Simulation summary

Within MS0, Rb2LiBi (Cmcm) is found to have a formation energy of -0.43 eV per atom.

Within r2SCAN+rVV10, BeZn₃S₂Se₂ (R3m, No. 160) (remark: doubtful: it includes the strain energy of another functional's geometry) is found to have a formation energy of -0.94 eV per atom.

Ba2Ca2GaSn (P-1) was studied in r2SCAN meta-GGA, where its formation energy equals -0.43 eV per atom.

Within DFT-LDA, CdTe (P4₂/mnm, No. 136) is found to have a formation energy of -0.31 eV per atom. As measured, CdTe (zincblende, F-43m) has a formation enthalpy of -22.1 kcal/mol.

Within r2SCAN+SOC, HfNb₃AuIn (P1, No. 1) (remark: doubtful: it includes the strain energy of another functional's geometry) is found to have a formation energy of -0.18 eV per atom.

Within HSE06 hybrid DFT, BaZn₂AlSn (I4mm, No. 107) is found to have a formation energy of -0.36 eV per atom.

ZnHgPb2O6 (R3) was studied in DFT-LDA, where its formation energy equals -1.27 eV per atom.

Within r2SCAN meta-GGA, HfPtZn (Cmcm, No. 63) is found to have a formation energy of -0.91 eV per atom.

Within vdW-DF-cx, Cu2ZnSiS4 (Pc) is found to have a formation energy of -0.64 eV per atom.

Sr2TaNO3 (Cmcm) was studied in HSE06 hybrid DFT, where its formation energy equals -2.60 eV per atom.

Within optB88-vdW, HfMoGaC (P3̄m1, No. 164) (remark: doubtful: it includes the strain energy of another functional's geometry) is found to have a formation energy of -0.51 eV per atom.

Within HSE06 hybrid DFT, Zr₅Cd (Cmmm, No. 65) is found to have a formation energy of 0.00 eV per atom.

Sn2TiSiO6 (R3) was studied in rVV10, where its formation energy equals -2.35 eV per atom.

YGaV₂O₈ (I4̄, No. 82) was studied in r2SCAN meta-GGA, where its formation energy equals -2.66 eV per atom.

Ba₂PbS₃ (P3̄m1, No. 164) was studied in DFT (PBEsol), where its formation energy equals -1.61 eV per atom.

Within PET-MAD-S 1.6 (machine-learned potential), Hg4CdS5 (R3m) is found to have a formation energy of -0.35 eV per atom.

ScAuSi (F-43m) was studied in DFT (PBEsol), where its formation energy equals -0.72 eV per atom.

Within MACE-MPA-0 (machine-learned potential), ordered Mg₀.₄Zn₀.₆O (Cm, No. 8) is found to have a formation energy of -2.05 eV per atom.

Within r2SCAN meta-GGA, Ba2Au3Ga (Pmm2) is found to have a formation energy of -0.75 eV per atom.

Within SG4, V₂CAl (R3̄m, No. 166) is found to have a formation energy of -0.49 eV per atom. Experiment gives V2CAl (P63/mmc) a formation enthalpy of -188.3 kJ/mol (298 K, from measured equilibrium temperature).

Within PET-OMAD-S (machine-learned potential), InTlS₂ (I4/mcm, No. 140) is found to have a formation energy of -0.15 eV per atom.

Within TM, PdB₄ (R3̄m, No. 166) is found to have a formation energy of 0.07 eV per atom.

NiPdAu2Sb8 (I4/mmm) was studied in HSE06 hybrid DFT, where its formation energy equals -0.03 eV per atom.

Within DFT-LDA, B₃N₂Sb (P4̄m2, No. 115) is found to have a formation energy of -0.26 eV per atom.